DFT results

[PBEsol] NaAlSe₂ (C2, monoclinic), -2.4% uniaxial strain along [010]: volume per atom = 36 A^3/atom [lab value: unstrained NaAlSe2 (C2/c): volume 24.88 Å³/atom (diffraction)]